DFT results

Q: What does r²SCAN give for Li3FeCo2O6 (C2/m, monoclinic)?
A: The net spin moment is 0.4 μB/atom.

Task: estimate the PBEsol result for InGaZnO4 (R3m, rhombohedral) (uniaxial strain ∥ [0001]: -0.5%).
Answer: ⟨ε_⊥⟩ 0.161 %

In experiments on unstrained SiC (alpha, wurtzite, P63mc), the electron mass is 0.6 m_e (300 K).
Task: estimate the PBEsol result for 21R-SiC (-2% (0001) biaxial strain).
Answer: m_e* 0.50 m₀

Task: estimate the r²SCAN result for LuYAl2O6 (R32, rhombohedral).
Answer: hole conductivity effective mass (directional harmonic mean) 0.936 m₀

Task: estimate the PET-MAD-S 1.6 (machine-learned potential) result for Hf2NbMo2C5 (I4/mmm, tetragonal) (remark: without LO-TO splitting).
Answer: highest optical phonon frequency at Γ 648 1/cm

Task: estimate the RPBE result for 4H-Au (P63/mmc) (+1.5% uniaxial strain along [0001]).
Answer: average Fermi velocity 13.43 10⁵ m/s

Q: What does PBE give for Fe4Nb4Si7 (I4/mmm, tetragonal)?
A: The largest atomic spin magnetic moment is 0.640 μB.

Task: estimate the PBE result for gamma''-FeN (under 3 GPa) (remark: doubtful).
Answer: density of electronic states g(E) within roughly 0.2 eV on either side of the Fermi level 0.657 states/eV per atom and average Fermi velocity 3.621 10⁵ m/s

Q: What does SevenNet-0 (machine-learned potential) give for SrAgSH (P4/nmm, tetragonal) (remark: doubtful: it relaxed to a cell whose proportions differ from the given one's by over 8%)?
A: The lowest zone-centre optic mode frequency (negative when imaginary) is 44.18 1/cm.

Task: estimate the HSE06@PBE result for CaPbZr2O6 (Amm2).
Answer: calculated band gap E_g 4.4 eV

Task: estimate the r²SCAN result for Lu3Sc5Se (P-62m, hexagonal).
Answer: formation enthalpy -0.4 eV per atom

Q: What does PBE give for HfZrO4 (P-4m2, tetragonal) (uniaxial strain ∥ [110]: +1.6%) (remark: doubtful)?
A: The hole conductivity effective mass (directional harmonic mean) is 1.513 m₀.

Task: estimate the PBE result for KCuH2O2 (Amm2, orthorhombic) (remark: doubtful).
Answer: density of electronic states g(E) within roughly 0.2 eV on either side of the Fermi level 0.120 states/eV per atom

In the lab, NaAsS2 (P21/c) at ambient pressure shows a volume of 23.00 Å³/atom (diffraction).
Q: What does PBEsol give for NaAsS2 (R-3m, rhombohedral) (under 4.5 GPa)?
A: The atomic volume is 18 Å3/atom.

Q: What does r²SCAN give for MgZnHgTe3 (Imm2, orthorhombic) (-1% (001) biaxial strain)?
A: The calculated minimum vertical band gap is 1.121 eV.

Q: What does PBE+U give for CsKNiF6 (F-43m, cubic) (at the lattice parameters of CsRbNiF6)?
A: The calculated band gap E_g is 2.6 eV.

Task: estimate the PBEsol result for Al4AsSb3 (I-42m, tetragonal) (under biaxial strain of +2.4% in the (001) plane, other dimensions fixed).
Answer: lowest zone-centre optic mode frequency (negative when imaginary) 72.39 1/cm

Q: What does PBEsol give for Si3P4 (Fd-3m, cubic)?
A: The atomic volume is 17 Å3/atom.

Q: What does PBEsol give for Cd2SSe (Cm, monoclinic) (Cm-type order, 44% pairs of dissimilar atoms) (remark: doubtful: it includes the strain energy of another functional's geometry)?
A: The formation enthalpy is -0.6 eV per atom.

Task: estimate the PBEsol result for Li2MgHg (Fm-3m, cubic).
Answer: density of electronic states g(E) within roughly 0.2 eV on either side of the Fermi level 0.310 states/eV per atom and average Fermi velocity 10.49 10⁵ m/s

Task: estimate the PBE result for Pb2TiSnO6 (P4/mmm, tetragonal) (under 5 GPa).
Answer: a-axis lattice constant 4.019 angstrom, cell length c 7.986 angstrom, crystal density 8.713 g/cm³, ⟨d_NN⟩ 2.137 angstrom, minimum first-shell distance around O 1.922 angstrom and longest O bond length in the first coordination shell 2.071 angstrom

Task: estimate the MACE-MPA-0+D3(BJ) (machine-learned potential) result for In2GaAlSb4 (Fmm2, orthorhombic).
Answer: atomic volume 32 Å3/atom

In experiments on NbAs (tetragonal, I41md), the density is 7.93 g/cm³.
Task: estimate the PBEsol result for NbAs (P-6m2).
Answer: crystal density 8.111 g/cm³, ⟨d_NN⟩ 2.611 angstrom, a-axis lattice constant 3.384 angstrom, cell length c 3.464 angstrom and ⟨d_NN⟩ (As site, 6-fold coordination) 2.611 angstrom

Task: estimate the PBE+D3(BJ) result for Cs2Na2OBr2 (I4/mmm, tetragonal).
Answer: m_e* 0.40 m₀